SnGeS4 [P2/m], +4.5% shear strain between [010] and [001] | PBE+D3(BJ) | computed smallest direct gap 1.034 eV
HfZrTiSiO8 [P2], -1% biaxial strain in the (100) plane | GLLB-SC | computed smallest direct gap 4.902 eV
SnSiO4 [C2, No. 5], +0.5% strain applied along the [010] axis | DFT (PBE) | computed smallest direct gap 2.437 eV
CdHgZn2Te4 [I-4, No. 82], +1.5% strain applied along the [110] axis | HSE06@PBE | computed smallest direct gap 1.280 eV
W2Se3S [Cm], +2.4% biaxial strain in the (001) plane | HSE06@PBE | computed smallest direct gap 1.776 eV
2H-WS2, at 0.5 gigapascals | GFN1-xTB (tight binding) | computed smallest direct gap 2.172 eV [experimental value: WS2 (P63/mmc): smallest direct gap 1.97 eV (roughly, as the A exciton's energy, at an unstated temperature, by spectroscopic ellipsometry, on exfoliated multilayer flakes)]
Pb2HfSnO6 [P4/mmm], at 15 GPa | revTPSS | computed smallest direct gap 2.520 eV
In2TeSe [R3m, No. 160] | PBE0 | computed smallest direct gap 1.223 eV
Zr2GeSiO8 [P3, No. 143], +1.5% strain applied along the [11-20] axis | DFT (PBEsol) | computed smallest direct gap 4.716 eV
PbZnO2 [P4mm, No. 99] | HSE06@PBE | computed smallest direct gap 3.062 eV
BaTeSe [Fmmm, No. 69], (010) plane strained biaxially by +1% | GLLB-SC | computed smallest direct gap 1.640 eV
MgSn2SSe2 [P-3m1, No. 164] | r2SCANh | computed smallest direct gap 0.596 eV
KInTi2O6 [I-42m], at 4 GPa | WC | computed smallest direct gap 1.738 eV
low cristobalite (SiO2), +3.6% (001) biaxial strain, out-of-plane dimension fixed | r2SCAN meta-GGA | computed smallest direct gap 6.021 eV [experimental value: unstrained SiO2 (P42/mnm): optical gap 8.75 eV (single crystal, 290 K, optical absorption threshold)]
Zn3SSeTe [P3m1, No. 156] | DFT-LDA | computed smallest direct gap 0.161 eV
Bi5Sb3Se12 [Pm], +3.6% shear strain between [100] and [010] | PBE+D3(BJ) | computed smallest direct gap 0.897 eV